First-principles data

Within r2SCAN, PdSc₂ (Fd3̄m) is found to have a volumetric mass density of 5.41 g/cc, a decomposition energy (negative if stable) of -50 meV/atom, a cohesive energy E_c of 4.71 eV atom⁻¹ and a N(E_F) of 0.73 per eV per atom. As measured, MgSiAs2 (I-42d) has a band gap of 1.83 eV. Within HSE06, chalcopyrite magnesium silicon arsenide is found to have a calculated band gap E_g of 1.8 eV. ZnBaGe (P6₃/mmc) (NSP calculation) was studied in r2SCAN, where its volumetric mass density equals 5.53 g/cc, its cohesive energy E_c equals 3.06 eV atom⁻¹ and its N(E_F) equals 0.167 per eV per atom. NaYO2 (R-3m) was studied in G0W0@r2SCAN (with r2SCAN's spin-orbit coupling added), where its calculated lowest direct G₀W₀ quasiparticle gap including SOC equals 6.88 eV and its calculated G₀W₀+SOC gap difference E_g(direct) − E_g(fundamental) equals 0.00 eV. the Pt₆MnZr (001) surface (P4/mmm) was studied in r2SCAN, where its γ_surf equals 2.0 J/m2. Within r2SCAN, ZrGa2-type Al₂Ti is found to have a net spin moment of 0.0 μ_B/atom. Within r2SCAN, FeGaGe (Fddd) is found to have a bulk modulus K of 85 GPa. Within r2SCAN, the chalcopyrite ZnGeSb₂ (110) surface (I4̄2d) is found to have a γ_surf of 0.6 J/m2. SnIn₂O₅ (Pnnm) was studied in r2SCAN, where its volumetric mass density equals 5.43 g/cc, its decomposition energy (negative if stable) equals 162 meV/atom and its cohesive energy E_c equals 4.48 eV atom⁻¹. Within HSE06, Ba2NH (R-3m) is found to have a calculated band gap E_g of 2.0 eV. Within r2SCAN+rVV10, the PbErH (210) surface (P4/nmm) is found to have a γ_surf of 1.0 J/m2. Within r2SCAN, Mg2NbN3 (C2/m) is found to have a net spin moment of 0.0 μ_B/atom. NiAs-type niobium monosulfide was studied in r2SCAN, where its enthalpy of formation equals -1.1 eV atom⁻¹. the RuY₂ (001) surface (Pnma) was studied in r2SCAN, where its γ_surf equals 1.0 J/m2. Pd₃Th (Pm3̄m) was studied in r2SCAN, where its average volume per atom equals 19 A^3/atom. Within r2SCAN+rVV10, GaInAsP (Cc) is found to have an enthalpy of formation of -0.4 eV atom⁻¹. Within r2SCAN, the cubic tantalum nitride (100) surface is found to have a γ_surf of 1.2 J/m2. Within r2SCAN, Ti₃CaSr₂O₉ (P4/mmm) is found to have an enthalpy of formation of -3.4 eV atom⁻¹. Within the RPA on the volume (on r2SCAN's orbitals), Mg2GaSbN4 (Pmn21) is found to have a RPA equilibrium volume of 12.84 A^3/atom. Within r2SCAN, the Pt₂YB (101̄0) surface (P6₂22) is found to have a γ_surf of 1.8 J/m2. Within HSE06, SrBr₂·H₂O (Pnma) is found to have a calculated band gap E_g of 5.6 eV. In the lab, BeH2 (Ibam) shows a volume of 8.09 Å³/atom (diffraction). Within r2SCAN, alpha-BeH2 (Ibam) is found to have an average volume per atom of 8 A^3/atom. Within r2SCAN0, chalcopyrite BeSiAs2 (I-42d) is found to have a calculated E_g^dir of 2.44 eV, a volumetric mass density of 4.15 g/cc and a decomposition energy (negative if stable) of -131 meV/atom. As measured, ZnP2 (P41212) has a volume of 19.99 Å³/atom (diffraction). Within r2SCAN, β-zinc diphosphide (P2₁/c) is found to have an average volume per atom of 20 A^3/atom.